Calculated properties

In2AlP2Sb (Imm2) ((100)-plane biaxial strain: -0.75%) was studied in DFT (PBE), where its atomic volume equals 27.2 Å3/atom. Within DFT (PBE), AgSbSe2 (P3m1) is found to have an atomic volume of 31.0 Å3/atom. NaLiNb2O6 (R3) (-2.4% uniaxial strain along [0001]) was studied in DFT (r2SCAN), where its atomic volume equals 11.2 Å3/atom. IrAl5 (R-3c) (+0.8% biaxial strain in the (0001) plane) was studied in RPBE, where its atomic volume equals 15.4 Å3/atom. Within DFT (PBE), Pb2SSe (R-3m) (pressurized to 2 GPa) is found to have an atomic volume of 27.5 Å3/atom. B4N3P (P3m1) was studied in PET-OMat-S (machine-learned potential), where its atomic volume equals 7.2 Å3/atom. Sr3Ni2O5 (Immm) ((100)-plane biaxial strain: +2.4%) was studied in PET-OMat-S (machine-learned potential), where its atomic volume equals 14.8 Å3/atom. IrCuAl2 (P4/mmm) (at 2 GPa) was studied in DFT (PBEsol), where its atomic volume equals 13.0 Å3/atom. LiMnPO4 (R-3) was studied in DFT (PBE) (remark: not the ground state), where its atomic volume equals 12.2 Å3/atom. Experimentally, LiMnPO4 (Pnma) has a volume of 10.81 Å³/atom (diffraction). GaAlO3 (R32) was studied in DFT-LDA, where its atomic volume equals 8.9 Å3/atom. PtAl (R-3m) was studied in TPSS, where its atomic volume equals 14.9 Å3/atom. Within rev-vdW-DF2, NbWSe2Te2 (P-6m2) (-1% uniaxial strain along [11-20]) is found to have an atomic volume of 23.3 Å3/atom. Mg2OsH6 (Fm-3m) ((111)-plane biaxial strain: +2%) was studied in SevenNet-0 (machine-learned potential), where its atomic volume equals 8.4 Å3/atom. Within SevenNet-l3i5 (machine-learned potential), Fe3Co5 (Amm2) ((001)-plane biaxial strain: -2.4%) is found to have an atomic volume of 10.9 Å3/atom. Within PET-OMat-S (machine-learned potential), cubic BaF2 is found to have an atomic volume of 20.7 Å3/atom. Experimentally, BaF2 (Fm-3m) has a volume of 19.86 Å³/atom (diffraction). Within PBEsol+D3(BJ), Cs2O (P63/mmc) (remark: doubtful: it relaxed to a cell whose proportions differ from the given one's by over 8%) is found to have an atomic volume of 27.3 Å3/atom. Experiment gives Cs2O (R-3m) a volume of 33.10 Å³/atom (diffraction).